Calculated properties

When NaScSTe (space group Cc) is calculated with PBEsol (remark: doubtful: it relaxed to a cell whose proportions differ from the given one's by over 8%), the bulk modulus is 30 GPa.

We ran DD-r2SCANH on ordered Ge0.2Si0.8C (space group Imm2, #44) and found that its calculated smallest direct gap is 2.548 eV.

We ran PBEsol on Hf2IrPd (space group Fm-3m) (on the lattice of Hf2MnPd) (remark: without LO-TO splitting) and found that its highest zone-center phonon frequency is 157 cm-1.

We ran LDA on Ag2SiTeO6 (space group R3, #146) (remark: doubtful: it includes the strain energy of another functional's geometry) and found that its formation energy is -1.49 eV/atom.

We ran HISS on AlNi2Mg (space group P4/mmm, #123) and found that its lowest optical phonon at the zone centre (negative if imaginary) is 165.4 cm⁻¹.

When PdNb2 (space group I4/mcm, #140) is calculated with PBEsol, the calculated band gap is 0.00 eV.

When CsKPdI4 (space group Pmmm) is calculated with SevenNet-l3i5 (machine-learned potential), the volume is 49.4 Å³/atom.

We ran PBEsol on NaMgAsO4 (space group I-4) and found that its bulk modulus is 45 GPa.

We ran PBEsol on MoBr3 (molybdenum(III) bromide) (space group R-3c, #167) (remark: not the ground state) and found that its volume is 25.7 Å³/atom. Experiment gives MoBr3 (Pmmn) a volume of 28.53 Å³/atom (diffraction).

We ran r²SCAN on Zr2NbTiSi4 (space group Pm) and found that its phonon-limited resistivity at 300 K is 34.9 μΩ cm.

We ran r2SCAN+SOC on ZnAuLu2 (space group Pm, #6) (in the unit cell of Y2AuZn) and found that its density of states within about 0.2 eV of the Fermi level is 0.596 states/eV per atom and its mean Fermi velocity is 3.917 10⁵ m/s.

When AlNiP (space group P4/nmm) is calculated with r²SCAN, the formation energy is -0.45 eV/atom.